Q: What does r2SCAN meta-GGA give for BaCaSeTe [P2_1/m] (remark: doubtful)?
A: The mean electron mass is 0.40 m_e.

Q: What does SCAN give for LaRhBC [P4/nmm]?
A: The calculated band gap is 0.00 eV.

Q: What does PET-OMat-S (machine-learned potential) give for PdNi3Ge2 [P4mm]?
A: The volume is 13.2 Å³/atom.

Q: What does WC give for Pt2In3 [P-3m1]?
A: The density of states within about 0.4 eV of the Fermi level is 0.262 states/eV per atom.

Q: What does r2SCAN meta-GGA give for CdZn5Se3S3 [R3] ((1+1) SL)?
A: The density is 4.849 g/cm³, the mean distance to the nearest neighbour is 2.387 Å, the lattice constant a is 6.852 Å, the lattice constant c is 19.51 Å, the mean distance from S to its 4 nearest neighbours is 2.393 Å and the mean distance from Se to its 4 nearest neighbours is 2.472 Å.

Task: estimate the r2SCAN meta-GGA result for Hg2OTe [I-42d].
Answer: density 8.998 g/cm³, mean distance to the nearest neighbour 2.431 Å, lattice constant a 5.861 Å, lattice constant c 11.71 Å and mean distance from Hg to its 2 nearest neighbours 2.294 Å

Task: estimate the r2SCAN meta-GGA result for LaYMnRh2 [Pmmn] ((2+2) SL).
Answer: density 7.599 g/cm³, mean distance to the nearest neighbour 2.737 Å, lattice constant a 5.955 Å, lattice constant b 8.495 Å, lattice constant c 8.441 Å and mean distance from Y to its 15 nearest neighbours 3.323 Å

Task: estimate the r2SCAN meta-GGA result for cubic titanium disulfide.
Answer: volume 19.7 Å³/atom
In the lab, TiS2 (C2/m) shows a volume of 39.12 Å³/atom (diffraction).

Task: estimate the HSE06 hybrid DFT result for YCo2Ge [Cmcm].
Answer: net moment 0.24 μB/atom

Q: What does DFT (PBEsol) give for V6MoFe [Pm-3]?
A: The density of states within about 0.4 eV of the Fermi level is 1.090 states/eV per atom.

Q: What does r2SCAN meta-GGA give for Ti2NbMo3 [C2/m]?
A: The density of states within about 0.4 eV of the Fermi level is 1.094 states/eV per atom.

Task: estimate the HSE06 hybrid DFT result for Sc2SeSF2 [P4mm] (1 + 1 superlattice).
Answer: density 4.589 g/cm³, mean distance to the nearest neighbour 2.443 Å, lattice constant a 3.579 Å, lattice constant c 6.751 Å, mean distance from S to its 13 nearest neighbours 2.940 Å and mean distance from Se to its 13 nearest neighbours 2.964 Å

Q: What does r²SCAN+D3(BJ)-ATM give for AuSn4Sb [R-3m]?
A: The calculated band gap is 0.00 eV.

Q: What does DFT (PBEsol) give for LiCuAl2Se2S2 [C2] ((1+1) SL)?
A: The volume is 20.4 Å³/atom.

Task: estimate the DFT (PBEsol) result for CrHfC2 [I4_1/amd].
Answer: bulk modulus 235 GPa

Task: estimate the HSE06 hybrid DFT result for Cu3In [Pmmn].
Answer: density of states within about 0.4 eV of the Fermi level 0.262 states/eV per atom